DFT results

| Formula | Symmetry | Case | Theory | Result | experimental value |
|---|---|---|---|---|---|
| Cr1 Mo1 O7 V1 | P$\bar{1}$, No. 2 | - | HSE06 | calculated maximum gap around the Fermi energy 3.485 eV; calculated energy of the lowest unoccupied state relative to the highest occupied state 3.485 eV; largest single-site spin moment (m$_{max}$) 2.545 Bohr magnetons | - |
| ordered Mo$_{0.25}$W$_{0.75}$Te$_2$ | Imm2, No. 44 | substitutional Bi on the Te site (site 2 of 4), 12.5% Bi-doped | r2SCAN+rVV10 | calculated maximum gap around the Fermi energy 0.295 eV; calculated energy of the lowest unoccupied state relative to the highest occupied state 0.000 eV | - |
| SnSSe | - | neutral S-on-Se antisite in a sheet, 24-atom cell | HISS | calculated maximum gap around the Fermi energy 2.272 eV; calculated energy of the lowest unoccupied state relative to the highest occupied state 2.272 eV | - |
| Li2SnF6 | P42/mnm | - | SG4 | calculated maximum gap around the Fermi energy 5.196 eV; calculated energy of the lowest unoccupied state relative to the highest occupied state 5.196 eV | - |
| Ca3 S4 Sb2 Te2 | R$\bar{3}$m, No. 166 | - | r2SCAN+D4 | calculated maximum gap around the Fermi energy 1.335 eV; calculated energy of the lowest unoccupied state relative to the highest occupied state 1.335 eV | - |
| K1 Se2 Tl1 | I4/mcm, No. 140 | substitutional Pb on the Tl site, 1 of 8 replaced | AM05 | calculated maximum gap around the Fermi energy 0.449 eV; calculated energy of the lowest unoccupied state relative to the highest occupied state 0.000 eV | - |
| cubic CsCdCl3 | Pm-3m | - | DD-RSH-CAM | calculated maximum gap around the Fermi energy 4.972 eV; calculated energy of the lowest unoccupied state relative to the highest occupied state 4.972 eV | CsCdCl3 (P63/mmc): optical gap = 4.75 eV (optical absorption) |
| chalcopyrite CuInS2 | I-42d | B substituting for In, 1 in 8 | r2SCANh | calculated maximum gap around the Fermi energy 1.332 eV; calculated energy of the lowest unoccupied state relative to the highest occupied state 1.332 eV | undoped CuInS2 (chalcopyrite, I-42d): band gap = 1.53 eV (300 K) |
| ordered Rb$_2$S$_{0.5}$Se$_{0.5}$ | P4/mmm, No. 123 | neutral antisite S on the Se sublattice, 48-atom supercell | DD-r2SCANH | calculated maximum gap around the Fermi energy 4.043 eV; calculated energy of the lowest unoccupied state relative to the highest occupied state 4.043 eV | - |
| InGaSe3 | Cc | - | PBEsol | calculated maximum gap around the Fermi energy 0.765 eV; calculated energy of the lowest unoccupied state relative to the highest occupied state 0.765 eV | - |
| barium metatantalate | C2/m, No. 12 | substitutional Nb on the Ta site, 1 of 12 replaced | DD-RSH-CAM | calculated maximum gap around the Fermi energy 7.172 eV; calculated energy of the lowest unoccupied state relative to the highest occupied state 7.172 eV | undoped BaTa2O6 (orthorhombic): band gap = 4.1 eV |
| Br1 Ga2 I1 Te2 | Cm, No. 8 | neutral antisite Te on the I sublattice, 36-atom supercell | B3PW91 | calculated maximum gap around the Fermi energy 1.415 eV; calculated energy of the lowest unoccupied state relative to the highest occupied state 1.415 eV; net magnetic moment of the simulation cell (spin only) 1 Bohr magnetons; largest single-site spin moment (m$_{max}$) 0.553 Bohr magnetons | - |